First-principles data

Crystal, Symmetry, Case, Functional, Remark, Result, experimental value
Ba2CdAs2, Ibam, -, GGA-PBEsol, -, V/N 31.8 A^3/atom, "Ba2CdAs2 (Cmc21): volume = 32.18 Å³/atom (150 K, diffraction)"
orthorhombic TiNbCo5Ni, "Pmm2, no. 25", -, PET-OMat-S (machine-learned potential), without LO-TO splitting, maximum zone-center phonon frequency (no LO-TO splitting) 268 cm⁻¹, -
orthorhombic GaSbO4, "Pnc2, no. 30", -, r²SCAN, -, mass density 6.662 g/cc; avg. NN distance r_NN 1.962 Å; lattice constant a 5.002 Å; b-axis length 4.554 Å; lattice constant c 5.591 Å; ⟨d⟩ from the Sb site to its 6 NNs 1.986 Å, "GaSbO4 (tetragonal, P42/mnm): density = 6.57 g/cm³"
V3Se, I-42m, +4.5% uniaxial strain along [001], r²SCAN, -, V/N 13.8 A^3/atom, -
orthorhombic AgSn4, "Ccce, no. 68", -, HSE, -, formation enthalpy 0.12 eV per atom, -
trigonal CsLiZrF6, "P312, no. 149", ε_biax = +3% in the (0001) plane, PET-MAD-S 1.6 (machine-learned potential), -, strain energy E_s 4.935 meV per atom; average of the two in-plane principal stresses (tension taken as positive) 1.377 GPa, -
orthorhombic HfTiTl4Al6, "Amm2, no. 38", -, rMS-RPBEl, -, theoretical VBM–CBM gap 0.00 eV, -
Sc2CuIn3, P3m1, -, DFT-LDA, -, V/N 20.1 A^3/atom, -
oxide argyrodite Li6PO5Br, -, "ε_biax = +1.5% in the (001) plane, all other strains zero", GGA-PBEsol, doubtful, hole conductivity effective mass (directional harmonic mean) 2.499 m_e, -
tetragonal MgPd2Zn, "P4/mmm, no. 123", P4/mmm atomic arrangement with 33% mixed pairs, r²SCAN, "doubtful: the k-mesh, or the interpolation on it, may be too coarse", mean density of states in a window of roughly ±0.4 eV centred on E_F 0.330 states/eV per atom, -
L12 PdCu3, Pm-3m, -1% uniaxial strain along [111], PET-OMat-S (machine-learned potential), -, "strain energy E_s 0.857 meV per atom; σ (uniaxial, tension positive) -2.146 GPa", -
Y4Ru4Ga, C2/m, -, GGA-PBEsol, -, formation enthalpy -0.34 eV per atom, -